r2SCAN gives CaLa$_{3}$Co$_{3}$C$_{3}$ (Imm2) a crystal density of 5.48 g cm⁻³, an E$_{coh}$ of 5.19 eV per atom and a total DOS at the Fermi energy of 0.409 per eV per atom.
r2SCAN gives YbCu2Si2 (I4/mmm) a crystal density of 7.63 g cm⁻³, an E$_{coh}$ of 4.37 eV per atom and a total DOS at the Fermi energy of 0.52 per eV per atom.
r2SCAN predicts that AgMgPtO$_{4}$ (Imma) has a formation energy per atom of -1.07 eV per atom.
r2SCAN gives RbPdBr$_{3}$ (Pm-3m) a computed energy band gap of 0.00 eV.
r2SCAN predicts that NaH2PO4 (Fdd2) has a computed energy band gap of 6.40 eV.
PBE gives TaIr (Pnma) a mean atomic volume of 16.5 Å^3/atom. Experiment gives TaIr (Pmma) a volume of 15.47 Å³/atom (diffraction).
r2SCAN+D4 gives TiIrBi (F-43m) a magnetic moment per atom of 0.00 μB per atom.
r2SCAN+U gives MnAs$_{2}$O$_{4}$ (P4$_{2}$/mbc) a maximum local magnetic moment of 4.17 Bohr magnetons, a saturation magnetisation μ_0M_s of 0.00 T and an E(lowest non-FM order) − E(FM) of -52 meV per magnetic atom.
r2SCAN gives orthorhombic Cu$_{2}$ZnSiSe$_{4}$ a computed energy band gap of 0.92 eV. In experiments on it, the band gap is 2.2 eV (wurtz-stannite, 300 K, indirect).
r2SCAN predicts that RbCo$_{2}$H$_{6}$ (Fd-3m) has a computed energy band gap of 0.00 eV.
r2SCAN+rVV10 gives Sn$_{2}$ClF$_{7}$ (P4mm) a B$_{0}$ of 37 GPa.
r2SCAN+U predicts that Co$_{2}$(PO$_{4}$)(OH) (Cc) has a magnetic moment per atom of 0.00 μB per atom.
r2SCAN predicts that EuAl(BO$_{3}$)$_{2}$ (R-3) has a maximum local magnetic moment of 6.00 Bohr magnetons, a saturation magnetisation μ_0M_s of 0.70 T and an E(lowest non-FM order) − E(FM) of 1 meV per magnetic atom.
r2SCAN+rVV10 gives UMn$_{6}$Sn$_{6}$ (P6/mmm) a computed energy band gap of 0.00 eV.
r2SCAN+U predicts that CoPO4 (Pnma) has a formation energy per atom of -1.90 eV per atom.
r2SCAN+U predicts that CoSi(BO$_{3}$)$_{2}$ (R-3) has a formation energy per atom of -2.48 eV per atom.
r2SCAN+rVV10 gives HfTeSe (Cm) a mean atomic volume of 28.5 Å^3/atom.
r2SCAN gives CaMnSi2 (Cmcm) a maximum local magnetic moment of 3.35 Bohr magnetons, a saturation magnetisation μ_0M_s of 0.00 T, an absolute DOS spin polarization at E$_{F}$ of 0.0 % and an E(lowest non-FM order) − E(FM) of -84 meV per magnetic atom.
r2SCAN gives TaOs$_{2}$B (Cmcm) a formation energy per atom of -0.33 eV per atom.
r2SCAN predicts that PtGa$_{2}$WO$_{6}$ (Cmmm) has a maximum local magnetic moment of 0.63 Bohr magnetons, a saturation magnetisation μ_0M_s of 0.00 T and an E(lowest non-FM order) − E(FM) of -47 meV per magnetic atom.
r2SCAN gives CoNiP (Pnma) a mean atomic volume of 10.6 Å^3/atom.
r2SCAN+U+rVV10 predicts that CrRuBr6 (R3) has a decomposition energy ΔE$_{d}$ (compound minus competing phases) of 8 meV atom⁻¹.
PBE predicts that cubic Cs2TiI6 has a mean atomic volume of 46.0 Å^3/atom.
r2SCAN predicts that RbPbLu$_{4}$Te$_{4}$ (P6$_{3}$/mmc) has a magnetic moment per atom of 0.00 μB per atom.